Simulation summary

Within LDA, Sn2ZnO3 in C2/m is found to have a heat of formation of -1.4 eV per atom.
Within PBE, TiPtNi in Imm2 is found to have a heat of formation of -0.7 eV per atom.
NiRhAl2 in P4/mmm was studied in SevenNet-0 (machine-learned potential), where its heat of formation equals -0.9 eV per atom.
Experiment gives ZrMn2 (P63/mmc) a formation enthalpy of -74.1 kJ/mol, or -0.256 eV/atom (powder, high-temperature direct synthesis calorimetry). C14 ZrMn2 in P63/mmc was studied in MACE-MPA-0 (machine-learned potential), where its heat of formation equals -0.2 eV per atom.